perovskite-type RbNbO3 (Amm2): calculated and measured properties

Volume. Calculations give 13.85 Å³/atom with HSE, 13.89 Å³/atom with PET-MAD-S 1.6 (machine-learned potential), 13.44 Å³/atom with GGA-PBEsol, 14 Å³/atom with rev-vdW-DF2, 14.46 Å³/atom with SevenNet-l3i5 (machine-learned potential), 13.54 Å³/atom with r²SCAN+rVV10, 13.79 Å³/atom with r²SCAN, 14.38 Å³/atom with LAK, 13.95 Å³/atom with optB88-vdW, 12.93 Å³/atom with DFT-LDA, 13.79 Å³/atom with r²SCAN+U, 14.11 Å³/atom with PW91, 14.58 Å³/atom with GGA-PBE and 14.59 Å³/atom with MACE-MPA-0 (machine-learned potential). In the lab it is 13.63 Å³/atom (300 K, diffraction).

Static dielectric constant. Calculations give 36.8 with HSE. In the lab it is 76 (powder, 200 K, dielectric measurement).